monoclinic ZrO2 (P21/c) by GW (G0W0@r2SCAN) => calculated smallest direct band-gap energy Eg,dir 5.62 eV, renormalisation factor Z at the valence-band maximum 0.76, quasiparticle residue at the bottom of the conduction band 0.81, calculated band gap with SOC 5.58 eV, calculated smallest direct gap including spin–orbit coupling (SOC) 5.62 eV [experiment: smallest direct gap = 5.3 eV (monoclinic, electron energy loss spectroscopy), band gap = 5.5 eV]